Simulation summary

[DFT-PBEsol] MoRu₆Co [Cmm2, #35], +1.6% uniaxial strain along [010]: volume = 13.3 Å^3/atom
[DFT-PBEsol] IrRuZnGa [F-43m, #216], -1% biaxial strain in the (110) plane: volume = 13.3 Å^3/atom
[hybrid DFT (HSE06)] ordered GaP₀.₈₇₅Sb₀.₁₂₅ [I-42m, #121], -1.6% biaxial strain in the (001) plane: volume = 20.9 Å^3/atom
[DFT (r2SCAN)] BeCdGe2As4 [I-4]: volume = 22.5 Å^3/atom
[SCAN+rVV10] β-cristobalite SiO2 [I-42d], +1.2% biaxial strain in the (100) plane: volume = 15.0 Å^3/atom [expt.: unstrained SiO2 (P3121): volume = 12.56 Å³/atom (diffraction)]
[DFT-PBEsol] Li3AuI4 [Amm2]: volume = 31.8 Å^3/atom
[hybrid DFT (HSE06)] Ca3GeO5 [P-43m], -1% biaxial strain in the (001) plane: volume = 14.4 Å^3/atom
[DFT (r2SCAN)] HfNi₄S₄ [I-42m, #121]: volume = 16.4 Å^3/atom
[HSE06+D3(BJ)] CH₇N₇O₄ [Pc, #7] (remark: doubtful: the cell isn't fully relaxed): volume = 9.4 Å^3/atom [expt.: volume = 9.59 Å³/atom (293 K, diffraction)]
[hybrid DFT (HSE06)] Ba₄C₂N₄Br₂ICl [P1, #1]: volume = 27.4 Å^3/atom
[hybrid DFT (HSE06)] La₂AgAuO₄ [P-1, #2]: volume = 18.3 Å^3/atom
[r2SCAN-L] Cu3Au-type Pt₃Sn, -1% uniaxial strain along [111]: volume = 16.7 Å^3/atom [expt.: unstrained Pt3Sn (Pm-3m): volume = 16.00 Å³/atom (diffraction)]
[DFT (r2SCAN)] Sc₃TaCo₄ [P4/mmm, #123]: volume = 14.9 Å^3/atom
[WC] InNiSb [F-43m, #216]: volume = 19.8 Å^3/atom
[CHGNet 0.3.0 (machine-learned potential)] ordered Co₃Al₀.₅Ga₀.₅ [P4/mmm, #123], +0.75% biaxial strain in the (110) plane (remark: doubtful: it relaxed to a cell whose proportions differ from the given one's by over 8%): volume = 11.5 Å^3/atom
[r2SCAN+rVV10] AgPbSeBr [P4/nmm]: volume = 37.5 Å^3/atom
[DFT-PBEsol] CdSn₂Se₂Te [Fmmm, #69]: volume = 26.6 Å^3/atom
[DFT (r2SCAN)] Co₆LiZnGa₄ [I4/mmm, #139], -0.5% biaxial strain in the (100) plane: volume = 11.2 Å^3/atom
[hybrid DFT (HSE06)] KOsAlH₆ [P312, #149]: volume = 11.5 Å^3/atom
[DFT (r2SCAN)] Co4Cu [I4/m]: volume = 10.9 Å^3/atom
[DFT (LDA)] CO2 [Fm-3m]: volume = 7.1 Å^3/atom [expt.: CO2 (Pa-3): volume = 14.82 Å³/atom (150 K, diffraction)]
[DFT-PBEsol] Al4Si2SeS [P1]: volume = 22.5 Å^3/atom
[DFT (r2SCAN)] Ga₄AlP₂As₃ [Imm2, #44], +2.4% biaxial strain in the (010) plane: volume = 22.5 Å^3/atom
[DFT (r2SCAN)] cubic perovskite BaNbO₃, -0.5% biaxial strain in the (111) plane: volume = 13.7 Å^3/atom [expt.: unstrained BaNbO3 (Pm-3m): volume = 13.18 Å³/atom (diffraction)]